{"compound": "ordered NiSi0.25Ge0.75", "space_group": "#11", "method": "LDA", "cell length a [Å]": 5.246, "unit-cell parameter b [Å]": 3.371, "cell parameter along the c axis [Å]": 11.30, "density [g cm⁻³]": 7.992, "⟨d_NN⟩ [Å]": 2.289, "∠(a, c) of the conventional cell [degrees]": 90.14}
{"compound": "NaAgCl2", "space_group": "#123", "method": "LDA+SOC", "electron effective mass [m₀]": 0.28}
{"compound": "marcasite FeS2", "space_group": "Pnnm", "system": "-1.5% biaxial strain in the (001) plane", "method": "WC", "remark": "doubtful", "reciprocal of the direction-averaged inverse hole effective mass [m₀]": 0.853}
{"compound": "3R-GaSe", "system": "(0001) plane strained biaxially by +2%", "method": "HSE06@PBE", "calculated minimum direct band gap [eV]": 1.107, "measured": "unstrained GaSe (R3m): band gap 2.0 eV"}
{"compound": "ordered Hg0.5Mg0.5S", "space_group": "#156", "method": "GW (G0W0@PBE)", "calculated minimum direct band gap [eV]": 1.410}
{"compound": "B3As2Sb", "space_group": "#156", "system": "-2.4% [0001] uniaxial strain, lateral dimensions fixed", "method": "PBEsol", "calculated minimum direct band gap [eV]": 1.430}
{"compound": "SnGe3Si2N8", "space_group": "#6", "method": "PBEsol", "cell length a [Å]": 7.943, "unit-cell parameter b [Å]": 3.076, "cell parameter along the c axis [Å]": 8.066, "density [g cm⁻³]": 4.876, "⟨d_NN⟩ [Å]": 1.802, "∠(a, c) of the conventional cell [degrees]": 119.3}
{"compound": "HfZrCN", "space_group": "#123", "method": "PBEsol", "DOS within ~0.2 eV of E_F [states/eV per atom]": 0.235, "mean magnitude of the group velocity on the Fermi surface [10⁵ m/s]": 8.510}
{"compound": "BN", "space_group": "#42", "method": "mBJ", "calculated minimum direct band gap [eV]": 6.340, "measured": "BN (hexagonal layered, P63/mmc): smallest direct gap 6.36 eV (film, 300 K, photocurrent excitation spectroscopy)"}
{"compound": "InBSb2", "space_group": "#156", "method": "PBEsol", "ΔE_f [eV/atom]": 0.5}
{"compound": "Ge3C", "space_group": "P-4m2", "system": "+3.6% shear strain between [100] and [001]", "method": "PBE", "DOS within ~0.2 eV of E_F [states/eV per atom]": 0.114, "elastic strain energy [meV atom⁻¹]": 5.591, "shear component of the stress tensor [GPa]": 2.804}
{"compound": "ordered GaP0.5Sb0.5", "space_group": "#115", "system": "constrained to the In2PSb lattice", "method": "PET-OMat-S (machine-learned potential)", "modulus of rigidity (Hill average) [GPa]": 25.12, "Young's modulus E in the Hill approximation [GPa]": 50.61, "C11 [GPa]": 51.92, "C12 [GPa]": -2.95, "C13 [GPa]": 3.01, "C33 [GPa]": 44.14}